Calculated properties

Mg₂BeCd₃Te₆ in P3m1 by TASK -> electron effective mass 0.21 electron masses
Sr₆TeS₄Se in C2/m, external pressure of 1 GPa by SCAN -> theoretical smallest direct gap 2.811 eV
CrFe3 in Pm-3n by PET-OMat-S (machine-learned potential) -> bulk modulus 216 GPa
In₄PAsSb₂ in Aem2, external pressure of 0.5 GPa by MACE-MPA-0 (machine-learned potential) -> volume 31.4 Å³ per atom
CsNaTlPO₄ in I-4 by r2SCAN+D3(BJ) -> electron effective mass 1.98 electron masses
Ga₄Si₂TeSe in I-4, external pressure of 4 GPa by HSE06 -> change in volume -5.740 %
Y₃Mn₄Ge₄ in Immm by PET-OMat-S (machine-learned potential) -> lowest optical phonon at the zone centre (negative if imaginary) 90.05 cm⁻¹
TaCo in P4/mmm by HSE06 (remark: doubtful: a missing or small moment may come from starting with too little spin, or none) -> volume 13.8 Å³ per atom
CaCu₃SiGe₃O₁₂ in R-3 by PBEsol+DMFT -> largest lasting moment of a d shell in the paramagnet 0.861 μB, largest instantaneous moment of a d shell 0.939 μB
Sr₄CaHg in P4/mmm by rev-vdW-DF2 -> volume 43.1 Å³ per atom
Pd₃InSn₂ in P6₃/mmc by r2SCAN -> formation energy -0.44 eV per atom
C₃H₁₂GaN in R3m, external pressure of 4 GPa by r2SCAN+D3(BJ) (remark: without LO-TO splitting) -> highest zone-center phonon 3153 cm⁻¹
MgPdPtGe₂ in I-4m2 by PBEsol -> volume 17.8 Å³ per atom
Sn₂Zr₂O in P4/mmm by PBEsol -> formation energy -0.93 eV per atom
V₃W₃Sb₂ in R32 by SevenNet-l3i5 (machine-learned potential) -> volume 15.9 Å³ per atom
Sc₂S₂Se in R-3m by LDA -> elastic constant C33 51.66 GPa, elastic constant C44 11.02 GPa, Poisson's ratio (Hill average) 0.264
InGa6As7 in R3m, -1.6% biaxial strain in the (0001) plane by r2SCAN -> volume 23.0 Å³ per atom
SbGaO₂S in P4mm by RPA@r2SCAN (remark: doubtful: it includes the strain energy of another functional's geometry) -> formation energy -1.31 eV per atom
Ti5Mg4 in I4/mmm by MACE-MPA-0 (machine-learned potential) -> volume 19.1 Å³ per atom
MgHgZnTe₃ in Imm2, [010], [001] shear strain component = +5.4% by r2SCAN -> hole mass (harmonic mean over directions) 0.254 m_e, energy relative to the unstrained cell 6.423 meV/atom, shear stress 1.176 GPa
WMoCo₂ in P4/mmm by SevenNet-l3i5 (machine-learned potential) -> shear modulus (Hill average) 71.63 GPa, Young's modulus (Hill average) 198.3 GPa, elastic constant C11 393.1 GPa, elastic constant C12 191.1 GPa, elastic constant C13 252.1 GPa, elastic constant C33 410.8 GPa
Cd₂ZnS₂Se in P3m1, external pressure of 3 GPa by PET-MAD-S 1.6 (machine-learned potential) (remark: without LO-TO splitting) -> highest zone-center phonon 323 cm⁻¹
Cs3ScF6 in Fm-3m by PBEsol+U (remark: doubtful) -> hole mass (harmonic mean over directions) 1.740 m_e
FeRh₄ZnIn₂ in P4/mmm by PBEsol -> bulk modulus 193 GPa
Sn₆H₁₆O₄P₂ in P-1, biaxial ε_∥ = +0.75%, (100) plane by optB88-vdW -> theoretical band gap 2.65 eV
K₅CoSeO₂ in P4/mmm by PBEsol -> elastic constant C44 9.42 GPa, largest spin moment on one atom 1.723 μB, Poisson's ratio (Hill average) 0.287, longitudinal speed of sound in a polycrystal 4.139 km/s, transverse speed of sound in a polycrystal 2.262 km/s, elastic Debye temperature 251.0 K
Sn₃GeO₈ in Immm, biaxial ε_∥ = -2.4%, (001) plane by B3PW91 -> onset of strong absorption (10 per μm) 5.743 eV, reflectance at 589 nm 9.105 %, refractive index at 589 nm 1.864, extinction coefficient at 589 nm 0.000, refractive index at 193 nm 2.083, extinction coefficient at 193 nm 0.232
Fr₃HCl₂ in P-3m1 by PBEsol -> elastic constant C33 17.89 GPa, elastic constant C44 9.90 GPa, Poisson's ratio (Hill average) 0.278, longitudinal speed of sound in a polycrystal 1.966 km/s, transverse speed of sound in a polycrystal 1.090 km/s, elastic Debye temperature 105.6 K
beta-LiVPO₅ by r2SCAN -> largest spin moment on one atom 1.014 μB
Zr₂Mo₂C₃N in R-3m by SevenNet-l3i5 (machine-learned potential) -> volume 11.7 Å³ per atom
RbAgHgSe₂ in I-4m2 by PET-OMAD-S (machine-learned potential) -> shear modulus (Hill average) 9.32 GPa, Young's modulus (Hill average) 25.02 GPa, elastic constant C11 58.54 GPa, elastic constant C12 13.37 GPa, elastic constant C13 16.64 GPa, elastic constant C33 34.59 GPa
bismuthinite (Bi2S3) in Pnma by r2SCAN+D3(BJ) -> electron effective mass 0.49 electron masses; vs experiment: electron mass 0.76 m_e (polycrystal, 3.4e+19 carriers per cm³, 295 K)